Calculated properties

monoclinic Bi8SeS5Te6 (space group Pm) by rev-vdW-DF2 => formation energy per atom -0.35 eV atom⁻¹
orthorhombic CdPb4SeTe4 (space group Imm2) by SevenNet-l3i5 (machine-learned potential) => softest optical mode frequency at q = 0 (negative if unstable) 18.73 cm⁻¹
orthorhombic Mn5Cu (space group Cmmm) by DFT (PBEsol) => computed band gap 0.00 eV
tetragonal CoAl2 (space group I4/mmm) by DFT (PBEsol) => electronic DOS in a window of about ±0.2 eV centered on the Fermi energy 0.507 states/eV per atom, average Fermi velocity 3.117 10⁵ m/s, Voigt–Reuss–Hill shear modulus 71.09 GPa, VRH-averaged elastic modulus E 184.5 GPa, ν (Hill average) 0.298
FeB4 (space group Pnnm), +3% uniaxial strain along [010] by WC => computed band gap 0.00 eV; vs lab value: unstrained FeB4 (Pnnm): band gap = 0 eV (a metal, no gap)
Fe10CoPd (space group C2/m), +2% uniaxial strain along [010] by DFT (PBEsol) => mean atomic volume 11.5 Å³/atom
monoclinic HfTeSe4 (space group P2/m) by r2SCAN+rVV10 => computed minimum vertical band gap 0.951 eV
tetragonal Ba2Sc2P2O (space group I4/mmm) by BLYP => electronic DOS in a window of about ±0.2 eV centered on the Fermi energy 0.617 states/eV per atom